Calculated properties

crystal & symmetry & system & functional & theoretical minimum vertical band gap [eV] & experiment \\
\hline
chalcopyrite CdSnP2 & I-42d & +3% biaxial strain in the (001) plane, other dimensions held & r2SCAN & 0.445 & unstrained CdSnP2 (I-42d): band gap 1.17 eV \\